Zn2CaP2 (P-3m1, No. 164) was studied in PBEsol, where its E_form equals -0.7 eV per atom.

Within r2SCAN, corrected for spin-orbit coupling, SnVFe2 (Fm-3m, No. 225) is found to have an E_form of 0.0 eV per atom.

RbScSe2O6 (P63mc, No. 186) was studied in HSE06+D3, where its E_form equals -1.9 eV per atom.

CaAlSiN3 (Cc) was studied in LAK, where its E_form equals -1.4 eV per atom.

Within r2SCAN0, 6H-B phase of NiBa3Sb2O9 is found to have an E_form of -2.4 eV per atom.

Within HSE06+D3, ErSi (Cmcm, No. 63) is found to have an E_form of -1.0 eV per atom.

RbAg2SbS4 (P3221) was studied in vdW-DF-cx, where its E_form equals -0.4 eV per atom.

FeCo2Si (Fm-3m, No. 225) was studied in BEEF-vdW, where its E_form equals -0.3 eV per atom. Experimentally, FeCo2Si (Fm-3m) has a formation enthalpy of -154 kJ/mol (powder, 298 K, high-temperature direct synthesis calorimetry).

Tl3AsS4 (Pnma) was studied in revPBE+D3 (remark: D3 may have made this false), where its E_form equals -0.4 eV per atom.

1T-FeI2 was studied in r2SCAN+rVV10, where its E_form equals -0.3 eV per atom. Measurements on it find a formation enthalpy of -27 kcal/mol (298 K).

A15 IrTi3 was studied in revTPSS, where its E_form equals -0.5 eV per atom.

smithsonite (ZnCO3) (R-3c) was studied in r2SCAN, where its E_form equals -1.6 eV per atom. Experiment gives ZnCO3 (R-3c) a formation enthalpy of -194.2 kcal/mol, or -1.684 eV/atom (precipitated).